{"compound": "rhombohedral Co2CuNi", "space_group": "#160", "method": "MACE-MPA-0 (machine-learned potential)", "bulk elastic modulus [GPa]": 179}
{"compound": "HgZnTe2", "space_group": "R3m", "system": "+3.6% biaxial strain in the (11-20) plane, other dimensions held", "method": "PBE", "remark": "without LO-TO splitting", "highest phonon wavenumber at q = 0 (without LO–TO splitting) [1/cm]": 143}
{"compound": "monoclinic Ni2PtSi4Zr", "space_group": "#6", "method": "r2SCAN", "atomic volume [A^3/atom]": 14.6}
{"compound": "monoclinic BaSb6Zr", "space_group": "#12", "system": "under biaxial strain of -1.2% in the (001) plane", "method": "PBE", "calculated band gap [eV]": 0.00}
{"compound": "B27 BFe", "method": "vdW-DF-cx", "average DOS within approximately ±0.2 eV of the Fermi level [states/eV per atom]": 0.811, "spin polarization ratio near the Fermi energy [%]": -75.59, "maximum local spin moment [μ_B]": 1.190, "experiment": "ordered moment = 1.1 μB (for Fe, 4 K, magnetisation)"}
{"compound": "hexagonal BInNP", "space_group": "#187", "method": "rVV10", "Voigt–Reuss–Hill shear modulus [GPa]": 24.45, "E_Hill [GPa]": 65.01, "C11 [GPa]": 294.3, "C12 [GPa]": 161.3, "C13 [GPa]": 5.21}
{"compound": "tetragonal ordered Zr0.5Ti0.5Cu", "space_group": "#99", "system": "under biaxial strain of +1% in the (001) plane, other dimensions fixed", "method": "MACE-MPA-0 (machine-learned potential)", "energy difference ΔE with respect to the unstrained lattice [meV/atom]": 2.183, "half-trace of the in-plane stress tensor (compression negative) [GPa]": 2.142}
{"compound": "orthorhombic O6Pb2TiZr", "space_group": "#25", "system": "under biaxial strain of +1.5% in the (010) plane", "method": "PBEsol", "calculated minimum direct energy gap [eV]": 2.289}
{"compound": "MnP-type GePd", "system": "under biaxial strain of -1% in the (010) plane", "method": "PBEsol", "average DOS within approximately ±0.2 eV of the Fermi level [states/eV per atom]": 0.279, "energy difference ΔE with respect to the unstrained lattice [meV/atom]": 1.278, "half-trace of the in-plane stress tensor (compression negative) [GPa]": -1.332}
{"compound": "cubic LaAlO3", "space_group": "Pm-3m", "system": "+0.5% biaxial strain in the (001) plane", "method": "PBEsol", "me* [mₑ]": 0.52}
{"compound": "CdSSeSn", "system": "two-dimensional crystal", "method": "HSE06", "remark": "doubtful", "IP [eV]": 4.39}
{"compound": "In3Al2P5", "space_group": "R3m", "method": "PET-OMat-S (machine-learned potential)", "atomic volume [A^3/atom]": 24.1}